According to PBEsol, TiSc2SrO6 (R32, No. 155) has a mass per unit volume of 4.283 g/cm^3, a mean nearest-neighbor separation of 1.961 Å, a lattice parameter a of 5.541 Å, a unit cell dimension c of 14.06 Å and a mean distance between the titanium site and the 3 closest atoms of 1.832 Å.

At the PBEsol level, Pt4GeSi (P-6m2) shows a mass per unit volume of 16.32 g/cm^3, a mean nearest-neighbor separation of 2.529 Å, a lattice parameter a of 4.137 Å, a unit cell dimension c of 6.045 Å and a mean first-shell distance ⟨R⟩ for the Pt site of 2.806 Å.

At the PBE level, Hg2Zn3O5 (R3m) shows a mass per unit volume of 7.781 g/cm^3, a mean nearest-neighbor separation of 2.051 Å, a lattice parameter a of 3.370 Å, a unit cell dimension c of 44.10 Å and a mean distance between the mercury site and the 4 closest atoms of 2.272 Å.

According to PBE, WMoHf2Si8 (C222, No. 21) has a mass per unit volume of 7.980 g/cm^3, a mean nearest-neighbor separation of 2.550 Å, a lattice parameter a of 8.582 Å, a lattice parameter b of 8.660 Å, a unit cell dimension c of 4.824 Å and a mean distance between the hafnium site and the 14 closest atoms of 2.896 Å.

According to PBEsol, InScN2 (Cm) has a mass per unit volume of 5.299 g/cm^3, a mean nearest-neighbor separation of 2.105 Å, a lattice parameter a of 12.41 Å, a lattice parameter b of 3.543 Å, a unit cell dimension c of 6.107 Å and a β (conventional cell) of 118.8 deg.

At the PBE level, zinc blende copper(I) chloride shows a mass per unit volume of 4.128 g/cm^3, a mean nearest-neighbor separation of 2.347 Å, a lattice parameter a of 5.421 Å and a mean distance between the chlorine site and the 4 closest atoms of 2.347 Å. Measurements on CuCl (F-43m) find a density of 4.136 g/cm³ (nantokite, synthetic) and a = 5.406 Å (γ, cubic, 298 K).

At the r2SCAN level, BaPbTi2O6 (Amm2) shows a mass per unit volume of 6.972 g/cm^3, a mean nearest-neighbor separation of 2.034 Å, a lattice parameter a of 7.880 Å, a lattice parameter b of 5.662 Å, a unit cell dimension c of 5.725 Å and a mean distance between the lead site and the 5 closest atoms of 2.601 Å.

At the PBEsol level, TaW7N8 (Fmm2) shows a mass per unit volume of 16.13 g/cm^3, a mean nearest-neighbor separation of 2.183 Å, a lattice parameter a of 5.713 Å, a lattice parameter b of 11.51 Å, a unit cell dimension c of 9.890 Å and a mean distance between the tungsten site and the 6 closest atoms of 2.188 Å.

According to PBEsol, PbFBr (P4/nmm, No. 129) has a mass per unit volume of 7.847 g/cm^3, a mean nearest-neighbor separation of 2.748 Å, a lattice parameter a of 4.146 Å, a unit cell dimension c of 7.538 Å and a mean distance between the lead site and the 4 closest atoms of 2.539 Å. Experiment gives it a = 4.18, c = 7.59 Å.

According to PBEsol, Zn3CdO4 (P3m1, No. 156) has a mass per unit volume of 6.018 g/cm^3, a mean nearest-neighbor separation of 2.002 Å, a lattice parameter a of 3.300 Å, a unit cell dimension c of 21.80 Å and a mean distance between the cadmium site and the 4 closest atoms of 2.160 Å.

At the PBE level, tetragonal strontium hafnate shows a mass per unit volume of 7.504 g/cm^3, a mean nearest-neighbor separation of 2.194 Å, a lattice parameter a of 5.779 Å, a unit cell dimension c of 8.325 Å and a mean distance between the hafnium site and the 6 closest atoms of 2.085 Å. Measurements on SrHfO3 (orthorhombic perovskite, Pnma) find a density of 7.6 g/cm³.

At the PBE level, ThCr2Si2-type Co2BaAs2 (I4/mmm, No. 139) shows a mass per unit volume of 6.753 g/cm^3, a mean nearest-neighbor separation of 2.549 Å, a lattice parameter a of 3.971 Å, a unit cell dimension c of 12.63 Å and a mean distance between the cobalt site and the 4 closest atoms of 2.334 Å. As measured, Co2BaAs2 (I4/mmm) has a = 3.952, c = 12.646 Å (single crystal, 295 K, single-crystal X-ray diffraction).

At the PBE level, AlNiFeAg (F-43m, No. 216) shows a mass per unit volume of 7.480 g/cm^3, a mean nearest-neighbor separation of 2.620 Å, a lattice parameter a of 6.050 Å and a mean distance between the silver site and the 8 closest atoms of 2.620 Å.

At the PBE level, TiTaC2 (R-3m, No. 166) shows a mass per unit volume of 9.780 g/cm^3, a mean nearest-neighbor separation of 2.200 Å, a lattice parameter a of 3.123 Å, a unit cell dimension c of 15.25 Å and a mean distance between the tantalum site and the 6 closest atoms of 2.217 Å.

At the PBE level, ZrSiO4 (C2) shows a mass per unit volume of 2.140 g/cm^3, a mean nearest-neighbor separation of 1.712 Å, a lattice parameter a of 5.875 Å, a lattice parameter b of 10.18 Å, a unit cell dimension c of 9.517 Å and a β (conventional cell) of 90.00 deg. In the lab, ZrSiO4 (α, I41/amd) shows a density of 4.7 g/cm³.

According to PBEsol, VTaC2 (P-6m2, No. 187) has a mass per unit volume of 9.021 g/cm^3, a mean nearest-neighbor separation of 2.068 Å, a lattice parameter a of 3.581 Å, a unit cell dimension c of 4.240 Å and a mean distance between the vanadium site and the 5 closest atoms of 2.089 Å.

At the PBE level, Zr2GeSiO8 (Cmmm) shows a mass per unit volume of 5.174 g/cm^3, a mean nearest-neighbor separation of 1.892 Å, a lattice parameter a of 6.507 Å, a lattice parameter b of 6.670 Å, a unit cell dimension c of 6.080 Å and a mean distance between the germanium site and the 6 closest atoms of 1.966 Å.

At the r2SCAN level, Ag2VNbO6 (Fm-3m) shows a mass per unit volume of 6.601 g/cm^3, a mean nearest-neighbor separation of 2.055 Å, a lattice parameter a of 7.711 Å and a mean distance between the silver site and the 12 closest atoms of 2.727 Å.

According to PBEsol, orthorhombic iron disulfide has a mass per unit volume of 5.065 g/cm^3, a mean nearest-neighbor separation of 2.200 Å, a lattice parameter a of 4.381 Å, a lattice parameter b of 5.351 Å, a unit cell dimension c of 3.355 Å and a mean distance between the sulfur site and the 3 closest atoms of 2.212 Å. Experiment gives it a density of 4.9 g/cm³ (marcasite) and a = 4.445, b = 5.425, c = 3.386 Å (diffraction, on the paper's own axes).

At the PBEsol level, In2NAs (P-4m2, No. 115) shows a mass per unit volume of 6.250 g/cm^3, a mean nearest-neighbor separation of 2.325 Å, a lattice parameter a of 3.908 Å, a unit cell dimension c of 5.543 Å and a mean distance between the nitrogen site and the 4 closest atoms of 2.244 Å.

At the PBE level, Co4CdB4Pb (Cmmm, No. 65) shows a mass per unit volume of 8.854 g/cm^3, a mean nearest-neighbor separation of 2.098 Å, a lattice parameter a of 3.003 Å, a lattice parameter b of 13.06 Å, a unit cell dimension c of 5.722 Å and a mean distance between the cobalt site and the 6 closest atoms of 2.124 Å.

According to PBE, NiPtZrSi2 (I-4m2, No. 119) has a mass per unit volume of 8.840 g/cm^3, a mean nearest-neighbor separation of 2.459 Å, a lattice parameter a of 3.862 Å, a unit cell dimension c of 10.11 Å and a mean distance between the platinum site and the 4 closest atoms of 2.373 Å.

At the PBE level, h-scandium nitride shows a mass per unit volume of 3.624 g/cm^3, a mean nearest-neighbor separation of 2.150 Å, a lattice parameter a of 3.724 Å, a unit cell dimension c of 4.499 Å and a mean distance between the scandium site and the 5 closest atoms of 2.190 Å. Measurements on ScN (cubic, Fm-3m) find a density of 4.21 g/cm³ (theoretical (fully dense) density).

According to PBEsol, cubic zirconium oxysulfide (+1.5% biaxial strain parallel to (001)) has a mass per unit volume of 4.977 g/cm^3, a mean nearest-neighbor separation of 2.245 Å, a minimum first-shell distance around O of 2.078 Å, a first-shell O bond distance (max.) of 2.092 Å and a lattice strain perpendicular to the (001) planes of -1.530 %. In the lab, unstrained ZrOS (cubic, P213) shows a density of 4.87 g/cm³.